First-principles data

| formula | space group | case | method | remark | result | measured |
|---|---|---|---|---|---|---|
| BaSc2S4 | No. 62 | at a temperature of 600 K | DFT-r2SCAN | - | cubic forces at classical thermal displacements percent of harmonic 24; four phonon percent of heat carrying phonons scattering 7; tunnelling percent of conductivity 19 | - |
| SnW2O8 | P2/c | holes | HSE06 + SOC | The holes are so heavy that they may hop rather than move in bands, which the calculation assumes | Seebeck coefficient at 300 K (doping 1e+18 per cm³) 786 μV/K; Seebeck coefficient at 300 K (doping 1e+19 per cm³) 588 μV/K; Seebeck coefficient at 300 K (doping 1e+20 per cm³) 390 μV/K; Seebeck coefficient at 300 K (doping 1e+21 per cm³) 195 μV/K | - |
| HfRuIrIn | No. 216 | - | DFT-r2SCAN | - | resistivity rise at 300 K 0.36 % per K; resistivity at 77 K 2.2 μΩ cm; resistivity of 8nm wire along best of three axes at 300 K 110 μΩ cm; current weighted mean free path at 300 K 91 nm; Drude lifetime at 300 K 140 fs; electronic thermal conductivity by Wiedemann Franz at 300 K 52 W/(m K) | - |
| wurtz-kesterite Li2CoSnS4 | - | - | DFT-r2SCAN | - | volume 21.2 Å³/atom | volume = 21.15 Å³/atom (296 K, diffraction) |
| BaLaMnN4 | No. 11 | - | DFT-r2SCAN | - | electron Frohlich coupling 3.69; electron polaron binding 137 meV; hole Frohlich coupling 4.52; hole polaron binding 171 meV; mean longitudinal polar phonon 34 meV | - |
| CsTbCdSe3 | Cmcm | at 600 K | r²SCAN+rVV10 | - | median speed (heat carriers along the best direction) 1.2 km/s; median lifetime (heat carriers along the best direction) 3.7 ps | - |
| Ba4Mg(CN2)4F2 | No. 14 | - | DFT-r2SCAN | - | formation energy -1.44 eV/atom | - |
| TiAl3 | I4/mmm | - | DFT-r2SCAN | - | highest phonon energy 51 meV | - |